{"formula": "LiLaC2N4", "sg": "#11", "xc": "DFT-HSE06", "theoretical electronic band gap [eV]": 4.27}
{"formula": "ScRbO2", "sg": "#194", "xc": "an optimally tuned hybrid with spin-orbit coupling", "theoretical electronic band gap [eV]": 5.94}
{"formula": "cesium hexafluorouranate(V) (CsUF6)", "sg": "#148", "xc": "DFT-HSE06", "theoretical electronic band gap [eV]": 4.33}
{"formula": "wittichenite Cu3BiS3", "xc": "r2SCAN+rVV10", "theoretical electronic band gap [eV]": 0.90, "experiment": "optical gap = 1.4 eV (direct forbidden Tauc fit, optical absorption)"}
{"formula": "ScKTe2", "sg": "#166", "xc": "DFT-HSE06", "theoretical electronic band gap [eV]": 1.56}
{"formula": "ScGd3O6", "sg": "#36", "xc": "DFT-HSE06", "theoretical electronic band gap [eV]": 5.23}
{"formula": "zinc-blende GaSb", "sg": "F-43m", "case": "start: r²SCAN", "xc": "GW (G0W0 from r2SCAN)", "theoretical electronic band gap [eV]": 0.92, "experiment": "band gap = 0.72 eV (cubic, 300 K)"}
{"formula": "Sc2MnO4", "sg": "#74", "xc": "DFT-HSE06", "theoretical electronic band gap [eV]": 3.69}
{"formula": "PbSr2BaF8", "sg": "#139", "xc": "DFT-HSE06", "theoretical electronic band gap [eV]": 6.78}
{"formula": "pseudowollastonite-type YSiO2N", "sg": "#15", "xc": "DFT-HSE06", "theoretical electronic band gap [eV]": 5.77}
{"formula": "cobalt metasilicate orthopyroxene", "xc": "DFT-HSE06", "theoretical electronic band gap [eV]": 4.34}
{"formula": "HgCdTeS", "sg": "Pna21", "xc": "G0W0 with spin-orbit coupling", "theoretical electronic band gap [eV]": 1.00}
{"formula": "rhombohedral barium titanate", "sg": "#160", "xc": "r2SCAN+rVV10", "theoretical electronic band gap [eV]": 2.74, "experiment": "BaTiO3 (P4mm): band gap = 3.3 eV"}
{"formula": "KCu2TaSe4", "sg": "Ama2", "xc": "r2SCAN+rVV10", "theoretical electronic band gap [eV]": 1.83}
{"formula": "Zr6ON2", "sg": "#136", "xc": "DFT-r2SCAN", "theoretical electronic band gap [eV]": 0.00}
{"formula": "ordered Sn0.5Ge0.5O2", "sg": "#65", "xc": "an optimally tuned hybrid with spin-orbit coupling", "theoretical electronic band gap [eV]": 3.67}
{"formula": "InSc15Sr16O40", "sg": "#8", "xc": "DFT-HSE06", "theoretical electronic band gap [eV]": 5.35}
{"formula": "In2AgSbTe2", "sg": "#119", "xc": "DFT-HSE06", "theoretical electronic band gap [eV]": 0.45}
{"formula": "CuYTe2", "sg": "#122", "xc": "DFT-HSE06", "theoretical electronic band gap [eV]": 1.94, "experiment": "CuYTe2 (low-temperature trigonal, P-3m1): band gap = 0.6 eV (ceramic)"}
{"formula": "Li2CsCl3", "sg": "#60", "xc": "DD-r2SCANH with spin-orbit coupling", "theoretical electronic band gap [eV]": 8.94}
{"formula": "SnCa15Ge16O48", "sg": "#8", "xc": "r2SCANh", "theoretical electronic band gap [eV]": 1.94}
{"formula": "Y8Ni8CuBi7", "sg": "F-43m", "xc": "DFT-r2SCAN", "theoretical electronic band gap [eV]": 0.00}
{"formula": "Bi4As2Se3", "sg": "#164", "case": "start: HSE06", "xc": "GW (G0W0 from HSE06)", "theoretical electronic band gap [eV]": 0.47}
{"formula": "Pb3Ca2O8", "sg": "#12", "xc": "DFT-HSE06", "theoretical electronic band gap [eV]": 2.47}
{"formula": "Hf2SmN3", "sg": "#164", "xc": "DFT-r2SCAN", "remark": "4f levels left out", "theoretical electronic band gap [eV]": 0.00}
{"formula": "Ga2MgSiN4", "sg": "#121", "xc": "HSE06+D3", "theoretical electronic band gap [eV]": 4.41}
{"formula": "Ti3CrTe8", "sg": "#12", "xc": "r2SCAN+rVV10", "theoretical electronic band gap [eV]": 0.00}
{"formula": "HgSm2O4", "sg": "#12", "xc": "an optimally tuned hybrid", "remark": "4f levels left out", "theoretical electronic band gap [eV]": 4.25}
{"formula": "Sr3Bi2Se6", "sg": "R-3m", "xc": "DFT-HSE06", "theoretical electronic band gap [eV]": 1.24}
{"formula": "CdNi2Sr", "sg": "#51", "xc": "DFT-PBEsol", "theoretical electronic band gap [eV]": 0.00}
{"formula": "tristrontium aluminate (Sr3Al2O6)", "sg": "#166", "xc": "DFT-r2SCAN", "theoretical electronic band gap [eV]": 3.98, "experiment": "Sr3Al2O6 (Pa-3): band gap = 6.3 eV"}
{"formula": "PdTl2Br4", "sg": "#123", "xc": "DFT-HSE06", "theoretical electronic band gap [eV]": 1.41}